Calculated properties

SCAN predicts that Mg4Se5Sn3Te2 in R3m has a computed E_gap of 0.37 eV. r2SCAN0 predicts that GaAl2Bi3 in P3m1 has a computed E_gap of 0.55 eV. HSE06 hybrid DFT gives AsNi5V in P4/mmm a computed E_gap of 0.00 eV. MS0 predicts that CaIrO3-type Ga2O3 in Cmcm has a computed E_gap of 1.98 eV. In experiments on Ga2O3 (monoclinic beta, C2/m), the band gap is 4.56 eV (ceramic, UV-vis absorption). DSH gives Xe in Fm-3m (at 8 GPa) a computed E_gap of 8.21 eV. In the lab, Xe (solid) at ambient pressure shows a band gap of 9.28 eV (ionization to conduction band bottom). DFT (PBEsol) predicts that Ge2Pt3SiTi3 in Imm2 (-0.8% equibiaxial strain in (001)) has a computed E_gap of 0.87 eV. HSE06 hybrid DFT gives Nb10W in C2/m (same cell size and shape as WMo10) a computed E_gap of 0.00 eV. vdW-DF3-opt1 predicts that Mo3Rh in Pm-3n has a computed E_gap of 0.00 eV. GW (G₀W₀@r2SCAN) predicts that tetragonal P2Zn3 (-2% equibiaxial strain in (001)) has a computed E_gap of 0.86 eV. In the lab, unstrained P2Zn3 (P42/nmc) shows a band gap of 1.5 eV. HSEsol predicts that ordered PtSe1.75Te0.25 in P3m1 has a computed E_gap of 0.00 eV. r2SCAN+D4 gives C4H11NO2Te in Pmn21 (at 1.5 GPa) a computed E_gap of 2.96 eV. DFT (PBEsol) gives NiPt2Ru3 in R3m (same cell size and shape as Pt2NiAl3) a computed E_gap of 0.00 eV. r2SCAN+rVV10 predicts that Pb2Po2S3Sb2 in P-3m1 has a computed E_gap of 0.17 eV. HSE06 hybrid DFT predicts that LaNi2Pd3 in P6/mmm has a computed E_gap of 0.00 eV. B3LYP gives O8RhSSe in Cm (at 2 GPa) (remark: doubtful: the run may have ended in a false, metastable or unconverged electronic or spin state) a computed E_gap of 0.00 eV. HSE12 gives Cs2I6Po in Fm-3m a computed E_gap of 2.57 eV. r2SCAN meta-GGA predicts that Cd7BeS6Se2 in P3m1 (+2% biaxial strain in the (11-20) plane) has a computed E_gap of 0.90 eV. r2SCANh predicts that HgLi2Se3SiTe in Cm has a computed E_gap of 1.85 eV. r2SCAN meta-GGA gives Bi2GeO5 in Cmc21 (-2.4% strain applied along the [010] axis) a computed E_gap of 3.05 eV. Measurements on Bi2GeO5 (orthorhombic, Cmc21) find an optical gap of 3.35 eV (powder, nanostructure, from absorption edge near 370 nm, nanosheet microflowers, UV-vis diffuse reflectance). DFT-LDA predicts that NbI5 in P-1 (at 2 GPa) has a computed E_gap of 0.46 eV. In the lab, NbI5 (phase not stated) at ambient pressure shows a band gap of 1.0 eV. DFT (PBEsol) predicts that FeLaSi3 in I4mm (-3% strain applied along the [110] axis) has a computed E_gap of 0.00 eV. HSE06 hybrid DFT gives CsRbCa2Bi2 in P4mm a computed E_gap of 1.44 eV. WC gives Cu4La3Sn4 in I-43m a computed E_gap of 0.00 eV. TM gives Ba2SO in Pnnm a computed E_gap of 2.00 eV. HSE06 hybrid DFT gives Al2CoPt2 in I4/mmm (same cell size and shape as Ru2CoAl2) a computed E_gap of 0.00 eV. HSE06 hybrid DFT gives Ca2MnO3 in Immm (+2.4% strain applied along the [010] axis) a computed E_gap of 4.02 eV. HSE06+D3(BJ) predicts that GaLiSe2 in Pccm (ordered, space group Pccm, 50% unlike pairs) has a computed E_gap of 2.54 eV. As measured, GaLiSe2 (Pna21) has a band gap of 3.3 eV (powder, diffuse reflectance). HSE06 hybrid DFT gives Ni2CuIn5 in Imm2 a computed E_gap of 0.00 eV. HSE06 hybrid DFT gives Sr2NiO3Br in P4/nmm a computed E_gap of 0.00 eV. CAM-B3LYP predicts that monoclinic tetrathiafulvalene (C6H4S4) (at 1 GPa) has a computed E_gap of 5.02 eV. HSE06 hybrid DFT gives B2InN3 in P63/m a computed E_gap of 3.12 eV. HSE12s predicts that B2 CoFe in Pm-3m (+1.6% strain applied along the [001] axis) has a computed E_gap of 0.00 eV. In experiments on unstrained CoFe (phase not stated), the band gap is 0 eV (metallic, no gap).